Formula & Space group & System & Theory & Volume [A^3/atom] & measured \\
\hline
orthorhombic GaAlNBi & Pmm2 & - & DFT (PBEsol) & 19.4 & - \\
orthorhombic NbMoO5 & Amm2 & - & CHGNet 0.3.0 (machine-learned potential) & 14.2 & - \\
Li2O & Fm-3m & +3.6% biaxial strain in the (110) plane & PET-MAD-S 1.6 (machine-learned potential) & 8.4 & unstrained Li2O (Fm-3m): volume 8.19 Å³/atom (diffraction) \\
tetragonal Pb5S2Se2Te & I4mm & I4mm atomic arrangement with 20% mixed pairs & DFT (PBE) & 30.8 & - \\